Calculated properties

PBEsol+D3 predicts that Ba<sub>3</sub>NF<sub>3</sub> [P2<sub>1</sub>/m] has an enthalpy of formation of -2.94 eV atom⁻¹.
B3PW91 gives calcium magnesium dioxide [P4/nmm] a V/N of 12.8 A^3/atom.
OFR2 gives ordered Mg<sub>2.5</sub>Cd<sub>0.5</sub>Pt<sub>2</sub>Au [I4/mmm] (P = 10 GPa) a V/N of 15.1 A^3/atom.
DFT-r2SCAN predicts that Tl<sub>3</sub>CuP<sub>2</sub>Te<sub>2</sub> [P-4m2] has a V/N of 29.6 A^3/atom.
SevenNet-0 (machine-learned potential) predicts that SrSnSeTe [Pmm2] has an enthalpy of formation of -1.10 eV atom⁻¹.
HISS gives ZrCdGeO<sub>5</sub> [C2/c] a lowest Γ-point phonon frequency excluding acoustic modes (imaginary reported as negative) of -44.39 cm⁻¹.
HISS predicts that Ti<sub>2</sub>Ag intermetallic [I4/mmm] has a near-Fermi-level density of states (DOS, window half-width ≈ 0.2 eV) of 0.348 states/eV per atom and a mean Fermi speed of 5.760 10⁵ m/s.
r2SCAN+D3(BJ) predicts that Y<sub>2</sub>SeS<sub>2</sub> [C2/m] (remark: doubtful: it includes the strain energy of another functional's geometry) has an enthalpy of formation of -2.40 eV atom⁻¹.
DFT-PBEsol gives Ga<sub>5</sub>InAs<sub>3</sub>Sb<sub>3</sub> [P3m1] a V/N of 26.5 A^3/atom.
DFT-HSE06 gives BaGa<sub>3</sub>Al intermetallic [I4mm] a computed VBM–CBM gap of 0.00 eV.
PET-MAD-S 1.6 (machine-learned potential) predicts that dihafnium sulfide [P-3m1] has an enthalpy of formation of -1.17 eV atom⁻¹.
DFT-PBEsol gives NaBeN [P63/mmc] an electron effective mass m* of 0.27 m_0.
DFT-PBEsol gives Mg<sub>2</sub>Sc<sub>2</sub>Cu<sub>3</sub>Zn intermetallic [P-4m2] (lattice parameters set to Mg<sub>2</sub>Sc<sub>2</sub>Au<sub>3</sub>Zn values) a 300 K lattice-scattering resistivity in the basal plane of 25.00 μΩ-cm, a phonon-limited electrical resistivity ρ<sub>c</sub> at 300 K of 24.92 μΩ-cm, an EPC constant λ of 0.505 and a mean free path l<sub>e</sub> of conduction electrons at 300 K of 4.601 nm.
DFT-HSE06 gives LiBeP (lithium beryllium phosphide) [P6<sub>3</sub>/mmc] a V/N of 11.4 A^3/atom. When LiBeP (P4/nmm) is measured, the volume is 13.15 Å³/atom (diffraction).
PET-OMAD-S (machine-learned potential) gives V<sub>2</sub>Cu<sub>3</sub>Zn intermetallic [P4/mmm] a V/N of 12.1 A^3/atom.
DFT-PBEsol gives Ti<sub>3</sub>VC<sub>2</sub> (titanium vanadium carbide) [R-3m] (remark: without LO-TO splitting) a highest-frequency Γ mode without LO–TO splitting of 697 cm⁻¹.
DFT-HSE06 predicts that ordered ZrHfSi<sub>0.25</sub>Ge<sub>0.75</sub> [I4mm] has an enthalpy of formation of -0.67 eV atom⁻¹.
PET-OMat-S (machine-learned potential) gives Au<sub>2</sub>Nb<sub>3</sub> intermetallic [I4/mmm] (P = 3 GPa) (remark: without LO-TO splitting) a highest-frequency Γ mode without LO–TO splitting of 203 cm⁻¹.
PBEsol+D3(BJ) gives Li4MgZn3As4 [P-43m] (remark: doubtful: it includes the strain energy of another functional's geometry) an enthalpy of formation of -0.54 eV atom⁻¹.
DFT-PBEsol predicts that ZrAgGa<sub>2</sub> intermetallic [P4/mmm] has an elastic-constant Debye temperature T<sub>D</sub> of 341.4 K.
DFT-HSE06 predicts that L21 AlCo<sub>2</sub>Nb ((001)-plane biaxial strain: +1.6%, cell clamped out of plane) has a magnetic moment of 0.55 μB per atom. Measurements on unstrained AlCo2Nb (L2_1, Fm-3m) find a saturation moment per atom of 0.338 μB.
DFT-r2SCAN predicts that dicalcium nitride hydride [P-3m1] has a V/N of 16.3 A^3/atom. When Ca2NH (Fd-3m) is measured, the volume is 16.28 Å³/atom (293 K, diffraction).
GFN1-xTB (tight binding) gives GaB3PAs3 [Cm] (remark: without LO-TO splitting) a highest-frequency Γ mode without LO–TO splitting of 680 cm⁻¹.
WC gives FePb<sub>2</sub>O<sub>2</sub>F<sub>2</sub> [I4/mmm] a near-Fermi-level density of states (DOS, window half-width ≈ 0.2 eV) of 0.308 states/eV per atom, a DOS spin polarization near E<sub>F</sub> of -76.10 % and a largest atomic spin magnetic moment of 3.035 Bohr magnetons.